DFT results

When Ti2TaCo3 (P4/mmm) is calculated with r²SCAN, the cell length a is 2.891 Å, the c-axis lattice parameter is 9.419 Å, the D_calc is 9.569 g/cm3, the average nearest-neighbor distance is 2.516 Å and the shortest interatomic distance d_min is 2.450 Å. When Li2HgSiSe4 (I-42m) is calculated with r²SCAN, the cell length a is 5.771 Å and the c-axis lattice parameter is 11.53 Å. When a S dopant on a Te site (S_Te) (site 2 of 3) in Cd2ZnTe3 (Cc, monoclinic) (substitution level 1/18) is calculated with r²SCAN, the cell length a is 7.794 Å, the b lattice parameter is 13.53 Å, the c-axis lattice parameter is 7.773 Å, the avg. dopant–NN distance (4 neighbors) is 2.543 Å and the volumetric strain based on volume per atom is -1.805 %. When a Nb dopant on a Ti site (Nb_Ti) in CsCl-type TiRu (substitution level 1/16) is calculated with r²SCAN, the cell length a is 3.073 Å, the avg. dopant–NN distance (8 neighbors) is 2.672 Å and the volumetric strain based on volume per atom is 0.557 %. When a Si dopant on a Ga site (Si_Ga) (site 3 of 5) in InGa5As4Sb2 (Pmm2, orthorhombic) (substitution level 1/10) is calculated with r²SCAN, the cell length a is 4.201 Å, the b lattice parameter is 4.171 Å, the c-axis lattice parameter is 17.65 Å, the avg. dopant–NN distance (4 neighbors) is 2.507 Å and the volumetric strain based on volume per atom is 0.457 %. We ran PBEsol on a Ca dopant on a Sc site (Ca_Sc) (next to 5 S and 1 Se) in ordered Sc2S2.5Se0.5 (C2/m, monoclinic) (dopant: Ca, 12.5%) and found that its cell length a is 16.82 Å, its b lattice parameter is 3.776 Å, its c-axis lattice parameter is 7.164 Å, its avg. dopant–NN distance (6 neighbors) is 2.786 Å and its volumetric strain based on volume per atom is -3.818 %. We ran r²SCAN on a B dopant on a C site (B_C) (site 3 of 3) in Hf4Ti3C3N4 (R3m, rhombohedral) (dopant: B, 16.7%) and found that its cell length a is 3.170 Å, its c-axis lattice parameter is 53.98 Å, its avg. dopant–NN distance (6 neighbors) is 2.257 Å and its volumetric strain based on volume per atom is 0.853 %. We ran r²SCAN on Ge substituting for As (next to 1 Cs, 3 K and 7 Rb) in CsRb3K2As2 (P3m1) (1 in 8) and found that its cell length a is 5.937 Å, its c-axis lattice parameter is 11.11 Å, its avg. dopant–NN distance (11 neighbors) is 3.784 Å and its volumetric strain based on volume per atom is 1.561 %. We ran r²SCAN on a Pd dopant on a Sn site (Pd_Sn) in δ-AuSn (P6_3/mmc, hexagonal) (dopant: Pd, 12.5%) and found that its cell length a is 4.268 Å, its c-axis lattice parameter is 5.653 Å, its avg. dopant–NN distance (6 neighbors) is 2.808 Å and its volumetric strain based on volume per atom is -3.051 %. When a substitutional Ni dopant (Ni_W) (12-fold site) in β-tungsten (substitution level 1/32) is calculated with r²SCAN, the cell length a is 5.034 Å, the avg. dopant–NN distance (12 neighbors) is 2.784 Å and the volumetric strain based on volume per atom is -1.116 %. When V2AgS4 (Imm2) is calculated with r²SCAN, the cell length a is 3.200 Å, the b lattice parameter is 15.21 Å, the c-axis lattice parameter is 5.546 Å, the D_calc is 4.158 g/cm3, the average nearest-neighbor distance is 2.346 Å and the average distance d_avg from Ag to the 2 nearest atoms is 2.362 Å. We ran r²SCAN on chalcopyrite CuGaSe2 (I-42d) and found that its cell length a is 5.611 Å and its c-axis lattice parameter is 11.09 Å. When it is measured, a = 5.612 Å (chalcopyrite). When a P dopant on an O site (P_O) (site 1 of 4) in La3ScO6 (Cmc2_1, orthorhombic) (substitution level 1/24) is calculated with HSE06, the cell length a is 9.501 Å, the b lattice parameter is 11.90 Å, the c-axis lattice parameter is 5.917 Å, the mean separation between the doped site and its nearest neighbour (NN) is 2.403 Å and the volumetric strain based on volume per atom is 3.147 %. When HgZn2S3 (P3m1, trigonal) is calculated with HSE06, the cell length a is 3.940 Å, the c-axis lattice parameter is 9.751 Å, the D_calc is 5.417 g/cm3, the average nearest-neighbor distance is 2.378 Å and the shortest interatomic distance d_min is 2.334 Å. We ran r²SCAN on ordered Ga0.625Al0.375P0.625As0.375 (P1, triclinic) and found that its cell length a is 3.912 Å, its b lattice parameter is 6.781 Å and its c-axis lattice parameter is 13.24 Å. When a Pt dopant on a Pd site (Pt_Pd) (next to 2 Bi, 2 Mn and 8 Pd) in MnPd6Bi (P4/mmm, tetragonal) (substitution level 1/24) is calculated with r²SCAN, the cell length a is 4.010 Å, the c-axis lattice parameter is 7.983 Å, the avg. dopant–NN distance (12 neighbors) is 2.832 Å and the volumetric strain based on volume per atom is 0.055 %. We ran r²SCAN on BaPtIn2 (Cmcm, orthorhombic) and found that its cell length a is 4.546 Å, its b lattice parameter is 11.82 Å, its c-axis lattice parameter is 8.061 Å, its D_calc is 8.621 g/cm3, its average nearest-neighbor distance is 2.906 Å and its shortest interatomic distance d_min is 2.792 Å. When MgMn2P2O8F2 (P-1, triclinic) is calculated with r²SCAN, the cell length a is 5.075 Å, the b lattice parameter is 5.324 Å and the c-axis lattice parameter is 7.199 Å. When a Pd dopant on an Ir site (Pd_Ir) in CsCl-type IrAl (substitution level 1/16) is calculated with r²SCAN, the cell length a is 2.998 Å, the avg. dopant–NN distance (8 neighbors) is 2.594 Å and the volumetric strain based on volume per atom is 0.415 %. When Ge substituting for Al in γ-TiAl (P4/mmm) (1 in 16) is calculated with r²SCAN, the cell length a is 2.810 Å, the c-axis lattice parameter is 4.055 Å, the avg. dopant–NN distance (12 neighbors) is 2.821 Å and the volumetric strain based on volume per atom is -0.374 %. When Nb2O3 (C2/c) is calculated with r²SCAN, the cell length a is 9.343 Å, the b lattice parameter is 5.236 Å, the c-axis lattice parameter is 5.179 Å and the conventional-cell β is 116.9 degrees. When Y3GaN (Pm-3m, cubic) is calculated with r²SCAN, the cell length a is 4.736 Å. We ran r²SCAN on a Lu dopant on an In site (Lu_In) (site 1 of 2) in bixbyite indium(III) oxide (substitution level 1/16) and found that its cell length a is 10.18 Å, its avg. dopant–NN distance (6 neighbors) is 2.220 Å and its volumetric strain based on volume per atom is 0.504 %. We ran r²SCAN on Pb substituting for Ge in Cu2ZnGeTe4 (I-42m) (1 in 4) and found that its cell length a is 6.072 Å, its c-axis lattice parameter is 12.05 Å, its avg. dopant–NN distance (4 neighbors) is 2.889 Å and its volumetric strain based on volume per atom is 2.052 %. We ran r²SCAN on Ca2Pd3Ga (R-3m, rhombohedral) and found that its cell length a is 5.626 Å and its c-axis lattice parameter is 12.31 Å. Measurements on it find a = 5.633 Å (single crystal, single-crystal X-ray diffraction). We ran PBEsol on MnFe3Se4 (P-42m, tetragonal) and found that its cell length a is 5.330 Å and its c-axis lattice parameter is 5.296 Å. We ran r²SCAN on Si20C19Br (P3m1, trigonal) and found that its cell length a is 6.230 Å and its c-axis lattice parameter is 12.79 Å. We ran HSE06 on a Sr dopant on a Ba site (Sr_Ba) (10-fold site) in palmierite-type barium orthovanadate (dopant: Sr, 8.33%) and found that its cell length a is 5.792 Å, its c-axis lattice parameter is 21.14 Å, its avg. dopant–NN distance (10 neighbors) is 2.831 Å and its volumetric strain based on volume per atom is -1.001 %. When B2 VTc is calculated with r²SCAN, the cell length a is 3.007 Å, the D_calc is 9.094 g/cm3, the average nearest-neighbor distance is 2.604 Å and the shortest interatomic distance d_min is 2.604 Å. In experiments on VTc (Pm-3m), a = 3.02 Å (diffraction). We ran r²SCAN on Ag5Cu2 (I4/mmm, tetragonal) and found that its cell length a is 2.879 Å and its c-axis lattice parameter is 26.37 Å. When TiRu4Si3 (Pmmm, orthorhombic) is calculated with r²SCAN, the cell length a is 2.971 Å, the b lattice parameter is 4.165 Å, the c-axis lattice parameter is 8.309 Å, the D_calc is 8.664 g/cm3, the average nearest-neighbor distance is 2.533 Å and the average distance d_avg from Si to the 8 nearest atoms is 2.547 Å. We ran r²SCAN on K5PdAgO2 (P4/mmm) and found that its cell length a is 5.317 Å, its c-axis lattice parameter is 9.231 Å, its D_calc is 2.811 g/cm3, its average nearest-neighbor distance is 2.571 Å and its average distance d_avg from Pd to the 2 nearest atoms is 2.059 Å.